Calculated properties

crystal, symmetry, case, method, remark, result, expt.
aluminum orthotantalate, P-4m2, -, MACE-MPA-0 (machine-learned potential), -, volume 10.2 Å³/atom, AlTaO4 (C2/m): volume = 11.73 Å³/atom (diffraction)
SrCaRu2O6, Amm2, +1.6% uniaxial strain along [001], AM05, doubtful, net magnetic moment 0.00 μB/atom, -
NaCdP, P63mc, -, BLYP, -, lowest optical phonon at the zone centre (negative if imaginary) 30.40 cm⁻¹, -
PtNi2, I4/mmm, -, EAM (force field), -, lowest optical phonon at the zone centre (negative if imaginary) 125.6 cm⁻¹, -
Ge3SSe5, P3m1, -, rev-vdW-DF2, -, density of states within about 0.2 eV of the Fermi level 0.262 states/eV per atom, -
Ni11Ge2Te4, P4mm, at 2 GPa, rVV10, -, change in volume -2.569 %, -
luzonite-type InGa3As4, -, -, RPBE, doubtful, Vickers hardness (empirical estimate) 4.193 GPa; longitudinal speed of sound in a polycrystal 4.216 km/s; transverse speed of sound in a polycrystal 2.362 km/s; elastic Debye temperature 264.2 K, -
In3GaSe2S2, R3m, -1.5% biaxial strain in the (0001) plane, DFT (LDA), -, hole mass (harmonic mean over directions) 0.226 m_e, -
AgScO2, I41/amd, -, DFT-PBEsol, -, density 6.248 g/cm³; mean distance to the nearest neighbour 2.127 Å; lattice constant a 4.379 Å; lattice constant c 10.24 Å; mean distance from the Ag site to its 4 nearest neighbours 2.240 Å, -
cubic barium metatitanate, Pm-3m, +0.75% biaxial strain in the (001) plane, DFT-PBEsol, -, volume 12.8 Å³/atom, "unstrained BaTiO3 (Pm-3m): volume = 13.14 Å³/atom (298 K, diffraction)"
Ti2NbCN2, P-3m1, -4.5% biaxial strain in the (0001) plane, DFT-PBEsol, -, strain normal to the (0001) plane 3.986 %, -
Ba2LuNbO6, Fm-3m, -, DFT-PBE, without LO-TO splitting, highest zone-center phonon frequency 774 cm-1, -